Calculated properties

Nb2CuCo (space group P4/mmm)
functional: MACE-MPA-0 (machine-learned potential)
bulk modulus B0: 160 GPa

LuYO3 (space group P3m1)
functional: GGA-PBEsol
bulk modulus B0: 160 GPa

SrBaRu2O6 (space group P4/mmm)
functional: MACE-MPA-0 (machine-learned potential)
bulk modulus B0: 165 GPa

Pd3Co3Si2Ge (space group Pm)
functional: MACE-MPA-0 (machine-learned potential)
bulk modulus B0: 181 GPa

LiAgSnSb2 (space group P-4m2)
functional: WC
bulk modulus B0: 48 GPa

zinc-blende MgSe (space group F-43m)
functional: PET-MAD-S 1.6 (machine-learned potential)
bulk modulus B0: 47 GPa
expt.: MgSe (Fm-3m): bulk modulus = 62.8 GPa (powder, energy-dispersive X-ray diffraction under pressure)

ScInAlN3 (space group Cm)
functional: PET-OMAD-S (machine-learned potential)
bulk modulus B0: 152 GPa

NbMoN2 (space group Imm2)
functional: MACE-MPA-0 (machine-learned potential)
bulk modulus B0: 383 GPa

cubic perovskite BaTiO3, pressure 4 GPa, Pm-3m symmetry before optimization
functional: LDA
bulk modulus B0: 216 GPa
expt.: BaTiO3 (cubic perovskite, Pm-3m) at ambient pressure: bulk modulus = 200 GPa

Ag3Pd3Sn2 (space group P-6m2)
functional: MACE-MPA-0 (machine-learned potential)
bulk modulus B0: 97 GPa

Hf2GeSiO8 (space group I-4)
functional: SevenNet-l3i5+D3(BJ) (machine-learned potential)
bulk modulus B0: 235 GPa

Ga3PSb2 (space group I-4m2)
functional: r2SCAN+D3(BJ)-ATM
bulk modulus B0: 64 GPa

rock-salt CsF (space group Fm-3m)
functional: r²SCAN
bulk modulus B0: 26 GPa
expt.: bulk modulus = 23.5 GPa (NaCl structure, 298 K, adiabatic)

ScTaO4 (space group Cmmm)
functional: GGA-PBE
bulk modulus B0: 187 GPa

CrCoB8 (space group C2/m)
functional: PET-OMat-S (machine-learned potential)
bulk modulus B0: 264 GPa

SnGe3Si2N8 (space group Pm)
functional: PET-OMat-S (machine-learned potential)
bulk modulus B0: 140 GPa

Hf2TiS3Se3 (space group P3m1)
functional: PET-OMAD-S+D3(BJ) (machine-learned potential)
bulk modulus B0: 48 GPa

ZrFeAuIn (space group P4mm)
functional: PET-OMat-S (machine-learned potential)
bulk modulus B0: 97 GPa

HfZrSi3 (space group Cc)
functional: PET-OMat-S (machine-learned potential)
bulk modulus B0: 132 GPa

Hg5S3Se2 (space group R3m)
functional: Stillinger-Weber (force field)
bulk modulus B0: 61 GPa

ReMoO6 (space group P4mm)
functional: PET-OMAD-S (machine-learned potential)
bulk modulus B0: 223 GPa

Ru3NiRh2Al6 (space group Cmmm)
functional: PET-OMat-S (machine-learned potential)
bulk modulus B0: 184 GPa

TaNb5N6 (space group C2/m)
functional: PET-MAD-S 1.6 (machine-learned potential)
bulk modulus B0: 259 GPa

InGa2AlO6 (space group R3)
functional: MACE-MPA-0 (machine-learned potential)
bulk modulus B0: 186 GPa

ZrTiH2 (space group Pmm2)
functional: PET-OMat-S (machine-learned potential)
bulk modulus B0: 113 GPa

B2Al3P4As (space group R3m)
functional: PET-MAD-S 1.6 (machine-learned potential)
bulk modulus B0: 94 GPa

Hf3Bi2S3 (space group P-62m)
functional: MACE-MPA-0 (machine-learned potential)
bulk modulus B0: 66 GPa

AgAl5 (space group C2/m)
functional: EAM (force field)
bulk modulus B0: 91 GPa

Ga3PAs2 (space group P3m1), in the In3PAs2 lattice
functional: GGA-PBEsol
bulk modulus B0: 21 GPa

InGaAlP3 (space group Imm2)
functional: GGA-PBE
bulk modulus B0: 72 GPa

anatase TiO2
functional: GGA-PBEsol
bulk modulus B0: 192 GPa
expt.: bulk modulus = 179 GPa (anatase)

Sn3Si5 (space group P3m1)
functional: PET-MAD-S 1.6 (machine-learned potential)
bulk modulus B0: 64 GPa